DFT results

- TiMo3Ru4 (P-6m2): DFT (PBEsol) density of states N(E) averaged over approximately E_F ± 0.2 eV 1.101 states/eV per atom
- ordered AlP0.4Sb0.6 (R3m): GAM volume 26.4 Å3/atom
- ordered CdSe0.5Te0.5 (I-42d), at 1.5 GPa: hybrid DFT (HSE06) calculated lowest direct band-gap energy E_dir 1.498 eV
- Mo4AlC2As (P-6m2): MACE-MPA-0 (machine-learned potential) Hill shear modulus 90.66 GPa, Hill-averaged Young's modulus 234.4 GPa, C11 307.4 GPa, C12 121.9 GPa, C13 139.0 GPa, C33 281.5 GPa
- BiPTe2I2 (Pm): r²SCAN+D3(BJ) d_avg (Te site to first-shell neighbours) 2.754 Å
- Heusler MnFe2Ge: SevenNet-l3i5 (machine-learned potential) heat of formation -0.17 eV per atom
- Pb2CdSeSTe (Cm): DFT (LDA) heat of formation -0.45 eV per atom
- MgCuGaSe3 (Cm): hybrid DFT (HSE06) calculated density 4.640 g/cm3, average nearest-neighbor distance ⟨d_NN⟩ 2.431 Å, unit-cell parameter a 13.43 Å, length of lattice vector b 4.035 Å, c-axis lattice parameter 5.769 Å, interaxial angle β in the conventional cell 115.4 deg
- RuCu8 (I4/mmm), at 6 GPa: hybrid DFT (HSE06) density of states N(E) averaged over approximately E_F ± 0.2 eV 0.380 states/eV per atom
- ordered ZnSe0.5S0.25Te0.25 (Pm): Stillinger-Weber (force field) volume 23.6 Å3/atom
- AuInS2 (R-3m), +2% uniaxial strain along [0001], other dimensions held: mTASK calculated VBM–CBM gap 1.76 eV
- B2 NiMn, +3% uniaxial strain along [001]: hybrid DFT (HSE06) volume 13.1 Å3/atom [experiment: unstrained NiMn (Pm-3m): volume 13.23 Å³/atom (diffraction)]